{"formula": "FeB-type manganese monoboride", "xc": "DFT-HSE06", "remark": "doubtful; without LO-TO splitting", "maximum zone-center phonon frequency (no LO-TO splitting) [cm⁻¹]": 816}
{"formula": "LaFBr2", "sg": "P63/mmc, No. 194", "case": "on the lattice of LaFI2", "xc": "PET-MAD-S 1.6+D3(BJ) (machine-learned potential)", "remark": "without LO-TO splitting", "maximum zone-center phonon frequency (no LO-TO splitting) [cm⁻¹]": 274}
{"formula": "ScTeSe", "sg": "Cm", "xc": "PET-MAD-S 1.6 (machine-learned potential)", "remark": "without LO-TO splitting", "maximum zone-center phonon frequency (no LO-TO splitting) [cm⁻¹]": 235}
{"formula": "A15 Fe", "sg": "Pm-3n", "case": "+1.2% biaxial strain in the (001) plane", "xc": "DFT-PBEsol", "remark": "without LO-TO splitting", "maximum zone-center phonon frequency (no LO-TO splitting) [cm⁻¹]": 369}
{"formula": "CsRb2Ir3S6", "sg": "Cm, No. 8", "case": "+2% biaxial strain in the (001) plane", "xc": "DFT-HSE06", "remark": "without LO-TO splitting", "maximum zone-center phonon frequency (no LO-TO splitting) [cm⁻¹]": 363}
{"formula": "BaPb2N2", "sg": "P-3m1, No. 164", "xc": "PET-OMAD-S (machine-learned potential)", "remark": "without LO-TO splitting", "maximum zone-center phonon frequency (no LO-TO splitting) [cm⁻¹]": 464}
{"formula": "Ti2ZnCl4", "sg": "C2/m, No. 12", "case": "at 2 GPa", "xc": "rVV10", "remark": "doubtful: the k-mesh, or the interpolation on it, may be too coarse; without LO-TO splitting", "maximum zone-center phonon frequency (no LO-TO splitting) [cm⁻¹]": 383}
{"formula": "HgPb2Sn2Te5", "sg": "Imm2, No. 44", "xc": "DFT-r2SCAN", "remark": "without LO-TO splitting", "maximum zone-center phonon frequency (no LO-TO splitting) [cm⁻¹]": 116}
{"formula": "Ag2HgGeTe4", "sg": "I-4, No. 82", "xc": "DFT-PBEsol", "remark": "without LO-TO splitting", "maximum zone-center phonon frequency (no LO-TO splitting) [cm⁻¹]": 206}
{"formula": "delafossite copper gallium oxide", "sg": "R-3m, No. 166", "case": "-0.5% biaxial strain in the (10-10) plane", "xc": "DFT (LDA)", "remark": "without LO-TO splitting", "maximum zone-center phonon frequency (no LO-TO splitting) [cm⁻¹]": 749, "experiment": "unstrained CuGaO2 (rhombohedral delafossite, R-3m): highest zone-centre phonon = 729 cm⁻¹ (Raman spectroscopy)"}
{"formula": "Cs2SrF4", "sg": "I4/mmm, No. 139", "case": "at 1 GPa", "xc": "DFT-PBEsol", "remark": "without LO-TO splitting", "maximum zone-center phonon frequency (no LO-TO splitting) [cm⁻¹]": 383}
{"formula": "ZrPtS3Te", "sg": "P3m1, No. 156", "xc": "rVV10", "remark": "without LO-TO splitting", "maximum zone-center phonon frequency (no LO-TO splitting) [cm⁻¹]": 304}
{"formula": "Sc2CdO4", "sg": "R3m, No. 160", "xc": "DFT-PBEsol", "remark": "without LO-TO splitting", "maximum zone-center phonon frequency (no LO-TO splitting) [cm⁻¹]": 607}
{"formula": "Ag2ScGaSe2Te2", "sg": "C2, No. 5", "xc": "DFT-HSE06", "remark": "without LO-TO splitting", "maximum zone-center phonon frequency (no LO-TO splitting) [cm⁻¹]": 276}
{"formula": "AgCuMgSnTe4", "sg": "I-4", "case": "+2% uniaxial strain along [001]", "xc": "MACE-MPA-0 (machine-learned potential)", "remark": "without LO-TO splitting", "maximum zone-center phonon frequency (no LO-TO splitting) [cm⁻¹]": 227}
{"formula": "Co2AgAl", "sg": "P3m1", "xc": "DFT-PBEsol", "remark": "without LO-TO splitting", "maximum zone-center phonon frequency (no LO-TO splitting) [cm⁻¹]": 325}